Calculated properties

| formula | symmetry | case | functional | theoretical smallest direct gap [eV] | measured |
|---|---|---|---|---|---|
| Hf₃TiO₈ | P2/m, No. 10 | - | r²SCAN | 2.795 | - |
| Cs₂LiIrC₆N₆ | Fm3̄m, No. 225 | +2.4% (001) biaxial strain | HSE06@PBE | 6.965 | - |
| Sb₂Te₃ | R3̄m, No. 166 | at p = 2 GPa | PBE0 | 0.331 | - |
| TiSi₃C₄ | P3m1, No. 156 | - | r²SCAN | 1.697 | - |
| HgGaSeTe | C2, No. 5 | fixed InGaSeTe cell | PBE | 1.153 | - |
| AlGaN₂ | P3m1, No. 156 | - | HSE06@PBE | 4.206 | - |
| LaCuAsCl | R3m, No. 160 | fixed LaCuPCl cell | PBEsol0 | 3.435 | - |
| GaBAs₂ | R3m, No. 160 | +2% (101̄0) biaxial strain | mBJ | 0.585 | - |
| beta-GaS | - | fixed GaSe cell | PBE0@PBE | 2.308 | unstrained GaS (P63/mmc): smallest direct gap 3.05 eV |
| InTe | - | freestanding sheet, fixed InSe cell | RPBE | 1.741 | - |
| Zn₂SnGeO₆ | R3, No. 146 | uniaxial strain ∥ [0001]: +3%, transverse dimensions constant | HSE06@PBE | 2.893 | - |
| SiO₂ | C222₁, No. 20 | +3% axial strain in the [001] direction | GW (G₀W₀@PBE) | 8.768 | unstrained SiO2 (P42/mnm): optical gap 8.75 eV (single crystal, 290 K, optical absorption threshold) |
| PbCdS₂O₆ | Pm, No. 6 | +3% axial strain in the [001] direction | PBEsol | 3.200 | - |
| demicheleite-(Cl) (BiSCl) | Pnma, No. 62 | +1.5% axial strain in the [001] direction | HSE06@PBE | 2.558 | unstrained BiSCl (Pnma): band gap 1.89 eV (experimental value quoted from Springer Materials) |
| Y₂HfTiO₇ | Cm, No. 8 | - | r²SCAN | 3.183 | - |
| Ta₃NbO₁₀ | Pm, No. 6 | +3.6% (001) biaxial strain | PBE0@PBE | 5.340 | - |
| AlB₃N₄ | Imm2, No. 44 | at p = 0.5 GPa | PBE+D3 | 3.141 | - |
| SnSiO₄ | Cmmm, No. 65 | fixed TiSiO₄ cell | GW (G₀W₀@PBEsol) | 5.022 | - |
| HfZrGeSiO8 | I-4 | - | HSE06@PBE | 6.400 | - |
| GeS | - | freestanding sheet | HSE06@PBE | 2.603 | - |
| ZrSiC₂ | P6₃mc, No. 186 | -1.2% (0001) biaxial strain | HSEsol | 1.483 | - |
| MgZnSi₂As₄ | I4̄, No. 82 | uniaxial strain ∥ [110]: -3.6%, transverse dimensions constant | PBEsol | 0.957 | - |
| W₃MoSe₈ | Pmm2, No. 25 | under biaxial strain of +1.5% in the (010) plane, other dimensions fixed | HSEsol | 1.680 | - |
| SnGeO2 | Cm | - | HSE06@PBE | 2.921 | - |